Computed values

FeB-type YPt (Pnma), (001) surface | PBEsol | E_surf: 1.36 J m⁻²
CdP2 (P41212) | G0W0 from r2SCAN | one-shot GW band gap: 2.20 eV; vs measured: band gap 2.06 eV (single crystal, 300 K)
ZrGeO3 (P21/c, monoclinic) | r2SCAN | magnetic moment per atom: 0.00 μ_B/atom
RbZr4N5 (R-3m) | r2SCAN | enthalpy of formation: -1.67 eV/atom
Mn23O42(AsO4)2 (R-3, rhombohedral) | r2SCAN+U+rVV10 | E_exf: 9.0 meV Å⁻²
WB2 (R-3m) | PBEsol | crystallographic density Dx: 12.37 g cm⁻³ | decomposition energy ΔEd (compound minus competing phases): 9 meV per atom | DOS at the Fermi level: 0.29 per eV per atom; vs measured: WB2 (hexagonal): density 12.75 g/cm³
YCoSi2 (P63/mmc), (10-13) surface, no spin | r2SCAN | E_surf: 1.75 J m⁻²
Ruddlesden-Popper barium orthoplumbate (I4/mmm, tetragonal), (001) surface, slab: large | the study of adsorption in HSE06 (starting from r2SCAN's structures) | E_ads of CO (HSE06): -0.67 eV
Li2CaSn2Te4 (R-3m, rhombohedral) | a fit to the RPA's screening (on r2SCAN's bands) | screening parameter μ: 1.13 Å⁻¹
MgAl2Si2C4 (P21/c, monoclinic) | HSEsol | enthalpy of formation: -0.19 eV/atom
BaMn2P2 (I4/mmm) | HSE06 | calculated band gap: 1.03 eV
G-phase Ta6Co16Si7 | r2SCAN (remark: the magnetic order is undecided) | magnetic moment per atom: 0.00 μ_B/atom
copper vanadium telluride (P-43m, cubic) | r2SCANh | V/N: 25.9 Å3/atom
Co2TlAs2 (I4/mmm) | PBEsol | K0: 63 GPa
Zn8Al8BiAs7S8 (Cm, monoclinic), (010) surface | r2SCAN | E_surf: 0.72 J m⁻²
LuHf2Os6 (R-3m, rhombohedral), (10-11) surface | r2SCAN | E_surf: 2.84 J m⁻²
GaTeI (Pnnm, orthorhombic) | r2SCAN+D4 | enthalpy of formation: -0.49 eV/atom
LiBaSr2Mg2CuP4 (P3, trigonal), (0001) surface | r2SCAN | E_surf: 0.78 J m⁻²
Ir2Ga2Ge (Pbcn, orthorhombic) | r2SCAN | V/N: 15.5 Å3/atom
Nb48CuC24 (P-31m, trigonal), spin polarization neglected | r2SCAN | V/N: 14.0 Å3/atom
PbLaRhTiO6 (R3) | r2SCAN | V/N: 12.2 Å3/atom
B16C9N13 (P-3, trigonal) | r2SCAN | V/N: 9.7 Å3/atom
TlIn11Hf2(BO3)14 (R-3) | r2SCAN | calculated minimum direct band gap: 3.10 eV
NiGaGe (R-3m, rhombohedral) | PBEsol | V/N: 14.8 Å3/atom